According to HSEsol, Cu2CrScO4 (C2/m) has a net magnetization of 0.00 Bohr magnetons per atom. In the lab, unstrained LiAlSe2 (Pna21) shows a band gap of 3.6 eV (powder, optical band gap). At the B1WC level, lithium aluminum selenide (P-3m1) (same cell size and shape as LiAlS2) shows a calculated lowest direct bandgap of 3.764 eV. At the DFT-r2SCAN level, ordered FrLiHgTe1.5Se0.5 (C2) shows a harmonic average of the effective mass of holes over crystal directions of 0.429 m0, a highest phonon frequency at q = 0 for the cell used in the calculation of 277.4 cm⁻¹ and a ΔE_mix vs. I-4m2 FrLiHgSe2 and I-4m2 FrLiHgTe2 of 6.071 meV per atom. According to DFT-r2SCAN, Zr2Cu4ZnAl (P-3m1) (on the lattice of Zr2Ni4ZnAl) has an e-ph resistivity at room temperature (I ∥ ab) of 24.96 μΩ-cm, a phonon-induced electrical resistivity in the c direction at room temperature of 71.32 μΩ-cm, a dimensionless electron–phonon coupling λel-ph of 0.340 and an electron mean free path at room temperature of 5.395 nm. At the optB88-vdW level, Ti3Sn (Pm-3m) shows an atomic volume of 17.9 Å³/atom. At the MACE-MPA-0 (machine-learned potential) level, Pt3S2 (R32) shows an atomic volume of 17.1 Å³/atom. According to HISS, In4PBiSb2 (Amm2) has an atomic volume of 32.6 Å³/atom. At the DFT-r2SCAN level, SnSe2O6 (P21/c) ((100) plane strained biaxially by -2.4%) shows a total energy per atom referenced to zero strain of 3.015 meV per atom and a direction-averaged in-plane stress σip (positive for tension) of -1.413 GPa. At the DFT (LDA) level, Co2Al2Si (P-3m1) shows a formation energy per atom of -0.65 eV per atom. At the PET-MAD-S 1.6+D3(BJ) (machine-learned potential) level, ordered In0.4Ga0.2Al0.4As (Imm2) shows a lowest q = 0 optical phonon frequency ν_opt (minus sign if imaginary) of 47.77 cm⁻¹, an average κL at room temperature of 18.74 W/m·K and a κl,avg (300 K, no isotope scattering) of 18.82 W/m·K. According to rVV10, NaLiCdSnTe4 (I-4) has a harmonic average of the effective mass of holes over crystal directions of 0.350 m0. At the DFT-PBEsol level, ZrNbMoRu (F-43m) shows an elastic-constant Debye temperature TD of 396.8 K. According to HISS+SOC, Sc3GaN (Pm-3m) has a calculated VBM–CBM gap of 0.00 eV. At the PET-MAD-S 1.6 (machine-learned potential) level, ordered In0.25Ga0.75As (P3m1) shows an average κL at room temperature of 18.89 W/m·K, a 300 K lattice thermal conductivity (LTC) transverse to the c axis of 21.15 W/m·K, a c-axis phonon thermal conductivity κph at room temperature of 14.35 W/m·K and a κl,avg (300 K, no isotope scattering) of 19.14 W/m·K. In experiments on GaS (P63/mmc), the volume is 21.57 Å³/atom (diffraction). At the r2SCAN+D3(BJ) level, gallium(II) sulfide (C2/m) shows an atomic volume of 21.7 Å³/atom. At the HSEsol level, LiScIrAs (F-43m) (same cell size and shape as LiScIrSb) shows a calculated VBM–CBM gap of 0.00 eV. At the DFT-r2SCAN level, NaCl-type scandium phosphide shows a Poisson's ratio from the Hill-averaged bulk and shear moduli of 0.224, an aggregate compressional wave velocity VP of 7.635 km s⁻¹, a polycrystalline transverse sound velocity of 4.554 km s⁻¹ and an elastic-constant Debye temperature TD of 563.7 K. According to r2SCAN+rVV10, Ca2PdNiZn (Imm2) (under an applied pressure of 5 GPa) has an atomic volume of 18.6 Å³/atom. According to DFT-r2SCAN, TaWPd2 (P4mm) (remark: without LO-TO splitting) has a highest-frequency Γ mode without LO–TO splitting of 185 cm⁻¹. At the PET-OMAD-S (machine-learned potential) level, CaMg5As4 (P-3m1) shows an elastic modulus C44 of 31.40 GPa, a Poisson's ratio from the Hill-averaged bulk and shear moduli of 0.263, an aggregate compressional wave velocity VP of 5.105 km s⁻¹, a polycrystalline transverse sound velocity of 2.895 km s⁻¹ and an elastic-constant Debye temperature TD of 342.4 K. At the DFT-r2SCAN level, ordered In0.5Al0.5BSb2 (R3m) shows a formation energy per atom of 0.28 eV per atom. At the DFT-r2SCAN level, K4SiGeP4 (I222) (+1% uniaxial strain along [001]) shows a lowest q = 0 optical phonon frequency ν_opt (minus sign if imaginary) of 80.85 cm⁻¹, a one-third of the trace of the high-frequency dielectric tensor of 5.171 and a long-wavelength index of refraction (isotropic average) of 2.274. According to DD-r2SCANH, Cd3HgS4 (R3m) has a calculated lowest direct bandgap of 1.755 eV. According to r2SCAN+SOC, Mg2AuZn3 (R-3m) has an atomic volume of 16.5 Å³/atom. At the MS-PBEl level, Lu2InSn3O6 (C2/m) shows a DOS near EF (about ±0.4 eV) of 0.129 states/eV per atom. According to DFT-PBEsol, ordered Mg0.4Cd0.4Hg0.2Te (Imm2) ((100) plane strained biaxially by -1.6%) (remark: doubtful) has a one-third of the trace of the high-frequency dielectric tensor of 8.114 and a long-wavelength index of refraction (isotropic average) of 2.849. At the DFT-HSE06 level, Ta3W (Cmcm) shows a DOS near EF (about ±0.2 eV) of 0.757 states/eV per atom. At the DFT-r2SCAN level, Sr2Fe2OSe2F2 (I4/mmm) (under an applied pressure of 8 GPa) shows a largest local magnetic moment (spin contribution) of 3.402 Bohr magnetons. According to SevenNet-0 (machine-learned potential), Ga3PAsSb (Cm) has a lowest q = 0 optical phonon frequency ν_opt (minus sign if imaginary) of 39.78 cm⁻¹. At the DFT-r2SCAN level, B2NP (P-4m2) shows a harmonic average of the effective mass of holes over crystal directions of 0.276 m0. At the DFT (LDA) level, HfTiS4 (C2/c) (on the lattice of HfZrS4) shows a calculated VBM–CBM gap of 0.43 eV. At the PET-OMat-S (machine-learned potential) level, Hf2Ta2Al3 (P6/mmm) shows a modulus of rigidity (Hill average) of 88.95 GPa, a Young's modulus (Voigt–Reuss–Hill average) of 220.3 GPa, an elastic modulus C11 of 277.1 GPa, an elastic modulus C12 of 88.64 GPa, an elastic modulus C13 of 73.91 GPa and an elastic modulus C33 of 240.7 GPa.